First-principles data

HSEsol predicts that a 2D sheet of CrPCl (εyy = +3%, other strain components zero, y in-plane and ⊥ shortest lattice vector) has a maximum spin magnetic moment on a single atom of 2.898 μ_B.
PW91 gives VNbCB (R3m) (+3% uniaxial strain along [0001]) a cell volume per atom of 10.9 Å^3/atom.
DFT (PBEsol) predicts that GaAl3N4 (Pm) (+1.5% biaxial strain in the (001) plane) has a frequency of the lowest Γ-point optical mode (negative values denote imaginary frequencies) of 175.2 cm⁻¹, an ε∞ (isotropic average) of 4.901 and a n∞ (orientational average) of 2.214.
DFT (PBE) predicts that TiTaMo4 (Amm2) (+0.8% uniaxial strain along [001]) has a cell volume per atom of 16.2 Å^3/atom.
MACE-MPA-0 (machine-learned potential) gives MnFePtNi intermetallic (No. 99) ((110) plane strained biaxially by -2.4%) an energy difference ΔE with respect to the unstrained lattice of 14.66 meV/atom and a mean in-plane stress (negative in compression) of -7.652 GPa.
DFT (PBE) gives thallium tetrafluoroaluminate (No. 140) (remark: doubtful: it includes the strain energy of another functional's geometry) a formation enthalpy of -2.93 eV per atom.
MACE-MPA-0 (machine-learned potential) gives Ta₃SbO₁₀ (No. 6) ([100] axis strained uniaxially by -0.8%) a cell volume per atom of 17.0 Å^3/atom.
GFN1-xTB (tight binding) gives CSi7 (P-43m) a cell volume per atom of 18.9 Å^3/atom.
DFT (PBE) gives In₂AsPO₈ (No. 5) (remark: doubtful) a hole effective mass (harmonic mean over directions) of 2.485 m_e.
DFT (PBEsol) gives ZrPdSn intermetallic (No. 216) a calculated lowest direct band-gap energy E_dir of 1.025 eV.
DFT-LDA predicts that Ca6SnGeO2 (P4/mmm) (+2.4% biaxial strain in the (001) plane) has a cell volume per atom of 21.4 Å^3/atom.
rev-vdW-DF2 gives titanium tungsten nitride (TiWN) (No. 8) ((001) plane strained biaxially by -0.75%) an electronic DOS in a window of about ±0.2 eV centered on the Fermi energy of 0.365 states/eV per atom.
DFT (PBE) gives B2 TiRu (Pm-3m) (+3.6% biaxial strain in the (111) plane, other dimensions held) (remark: without LO-TO splitting) an ω_max(Γ) of 193 cm⁻¹.
PBE+U predicts that RbKFeO2 (P212121) has a cell parameter a of 5.495 angstrom, a lattice parameter b of 7.027 angstrom and a c-axis lattice parameter of 12.76 angstrom.
DFT (PBEsol) gives ordered Ba₀.₅Sr₀.₅TiO₃ (No. 99) ([110] axis strained uniaxially by +0.8%) a cell parameter a of 3.948 angstrom, a c-axis lattice parameter of 7.907 angstrom, a calculated density of 5.613 g/cm3, a mean distance to the closest neighbouring atom of 2.091 angstrom, a distance from strontium to the closest atom in its first coordination shell of 2.705 angstrom and an average lateral strain of -0.228 %.
MACE-MPA-0 (machine-learned potential) gives YPbPTe (No. 123) a bulk modulus B0 of 54 GPa.
DFT (PBEsol) gives Ta₂W₃ intermetallic (No. 12) an electronic DOS in a window of about ±0.2 eV centered on the Fermi energy of 0.507 states/eV per atom.
PBE+rVV10L predicts that tantalum tungsten carbide (Ta₃WC₄) (No. 166) (external pressure of 20 GPa) has an electronic DOS in a window of about ±0.2 eV centered on the Fermi energy of 0.318 states/eV per atom.
DFT (PBE) gives strontium bismuth niobium oxide (Sr₂BiNbO₆) (No. 123) a cell volume per atom of 15.6 Å^3/atom.
HSE03 predicts that ScInAl2N4 (P3m1) (at 3 GPa) has a calculated energy band gap of 2.55 eV.
DFT (PBE) predicts that ZnGeSb2 (R3m) has an electronic DOS in a window of about ±0.2 eV centered on the Fermi energy of 0.233 states/eV per atom and an avg. Fermi velocity vF of 4.988 10⁵ m/s.
optB86b-vdW gives MnCoAsCl (No. 156) (external pressure of 4 GPa) a total magnetic moment per atom of 0.60 Bohr magnetons per atom.
DFT (PBE) gives palladium disulfide (No. 205) (using the PdSe₂ cell parameters) a mean distance to the closest neighbouring atom of 2.260 angstrom and a mean bond length between the S site and its 4 nearest neighbours of 2.520 angstrom.
Measurements on Ir (fcc, Fm-3m) find a band gap of 0 eV (a metal, no gap). r2SCAN+rVV10 predicts that Ir (Im-3m) has a calculated energy band gap of 0.00 eV.
r2SCAN meta-GGA predicts that Pt₃PdGeSi₃ (No. 6) ([010] axis strained uniaxially by +2%) has an electronic DOS in a window of about ±0.2 eV centered on the Fermi energy of 0.229 states/eV per atom, an energy difference ΔE with respect to the unstrained lattice of 2.764 meV/atom and a stress along the uniaxial loading direction (positive for tension) of 2.939 GPa.
MACE-MPA-0+D3(BJ) (machine-learned potential) gives magnesium lutetium sulfide (MgLu₂S₄) (No. 227) (starting from the Fd-3m phase) a total energy with respect to the I41/amd structure of 0.000 meV/atom.
DFT (PBEsol) gives ordered Sc₀.₇₅In₀.₂₅N (No. 123) a cell volume per atom of 11.6 Å^3/atom.
Experimentally, RuSb2 (Pnnm) has a smallest direct gap of 0.79 eV (orthorhombic marcasite-type, single crystal, along c, infrared reflectivity). mBJ gives marcasite-type ruthenium diantimonide a calculated lowest direct band-gap energy E_dir of 0.575 eV.
vdW-DF predicts that Nb2S2SeTe (P3m1) has an electronic DOS in a window of about ±0.2 eV centered on the Fermi energy of 1.096 states/eV per atom.
SevenNet-0 (machine-learned potential) gives ZrGeSi₂O₈ (No. 5) (remark: without LO-TO splitting) an ω_max(Γ) of 1069 cm⁻¹.
DFT (PBE) gives Sc2BiAlO6 (R3) an electron effective mass of 0.79 m_e.
RPBE gives strontium hafnium ruthenium oxide (Sr₂HfRuO₆) (No. 87) a frequency of the lowest Γ-point optical mode (negative values denote imaginary frequencies) of -41.25 cm⁻¹.